Simulation summary

Calculations on C21H15BrN2S (space group P-1) with r2SCAN+rVV10 yield a volume of 10.5 Å³ per atom.
With DFT-r2SCAN, we obtain for V2MnAl (space group Immm) a volume of 13.7 Å³ per atom.
Calculations on La4Pt2Au (space group I4_1/amd) with DFT-r2SCAN yield a volume of 30.8 Å³ per atom.
As measured, Ba7B4Se13 (C2/c) has a volume of 28.81 Å³/atom (diffraction). Calculations on Ba7B4Se13 (space group C2/c) with r2SCAN+rVV10 yield a volume of 28.7 Å³ per atom.
When C8H6O5Zn (C2/c) is measured, the volume is 10.34 Å³/atom (293 K, diffraction). Calculations on C8H6O5Zn (space group C2/c) with r2SCAN+rVV10 yield a volume of 9.9 Å³ per atom.
Calculations on NbRuPdPt (space group Pmmm) with DFT-r2SCAN yield a volume of 15.0 Å³ per atom.
With r2SCAN+U+rVV10, we obtain for CuSb2F12 (copper(II) hexafluoroantimonate) (space group P-1) a volume of 12.7 Å³ per atom.
Calculations on CsCaVS4 (space group P21/m) with r2SCAN+rVV10 yield a volume of 27.4 Å³ per atom.
With DFT-r2SCAN, we obtain for SrCaZnSi3 (space group Fmmm) a volume of 22.0 Å³ per atom.
With DFT-r2SCAN, we obtain for RuSeS (space group Fdd2) a volume of 16.9 Å³ per atom.
Experiment gives Bi2GeO5 (Cmc21) a volume of 14.46 Å³/atom (diffraction). With DFT-r2SCAN, we obtain for Bi2GeO5 (space group Cm) a volume of 16.3 Å³ per atom.
Experiment gives Yb3SiO (Pnma) a volume of 21.21 Å³/atom (diffraction). Calculations on Yb3SiO (space group Pnma) with DFT-r2SCAN yield a volume of 20.1 Å³ per atom.
Calculations on Sc3MgN (space group C2/m) with DFT-r2SCAN yield a volume of 19.0 Å³ per atom.
With DFT-r2SCAN, we obtain for YNiIrGe2 (space group I-4m2) a volume of 16.9 Å³ per atom.
With DFT-r2SCAN, we obtain for La2Rh4AlGe3 (space group P-4m2) a volume of 18.6 Å³ per atom.
Calculations on K3CdF7 (space group Cm) with DFT-r2SCAN yield a volume of 18.4 Å³ per atom.
With DFT-r2SCAN, we obtain for SrNi4As2 (space group R-3m) a volume of 15.5 Å³ per atom.
Calculations on La3Au (space group Pnma) with DFT-r2SCAN yield a volume of 33.8 Å³ per atom.
Calculations on Cu4I2BrCl (space group I-42m) with DFT-r2SCAN yield a volume of 24.1 Å³ per atom.
Calculations on Tl3Tb2YS6 (space group C2/m) with r2SCAN+rVV10 yield a volume of 25.9 Å³ per atom.
Calculations on Mg5PdAg6 (space group Immm) with DFT-r2SCAN yield a volume of 17.5 Å³ per atom.
Calculations on Mn3Pt12Si (space group P4/mmm) with DFT-r2SCAN yield a volume of 14.8 Å³ per atom.
Calculations on K3Sc3TiS8 (space group R-3m) with DFT-r2SCAN yield a volume of 23.8 Å³ per atom.
With DFT-r2SCAN, we obtain for Ag4AuZn3 (space group Pmm2) a volume of 16.2 Å³ per atom.
Calculations on K2RhS2 (space group Immm) with DFT-r2SCAN yield a volume of 24.1 Å³ per atom.
Calculations on Cu4ZnIn (space group F-43m) with DFT-r2SCAN yield a volume of 13.7 Å³ per atom.
With r2SCAN+rVV10, we obtain for NaTlZrCl6 (space group P-31c) a volume of 29.6 Å³ per atom.
With r2SCAN+U, we obtain for Ra3Ta2VO9 (space group P-3m1) a volume of 14.3 Å³ per atom.
With r2SCAN+rVV10, we obtain for C7H8N2OS (space group P21/c) a volume of 9.8 Å³ per atom.
With DFT-r2SCAN, we obtain for LaScAl2 (space group P4/mmm) a volume of 23.3 Å³ per atom.
With DFT-r2SCAN, we obtain for RbNaZn2P2 (space group P-3m1) a volume of 22.9 Å³ per atom.
Calculations on C14H20N2O (space group P-1) with r2SCAN+rVV10 yield a volume of 7.6 Å³ per atom.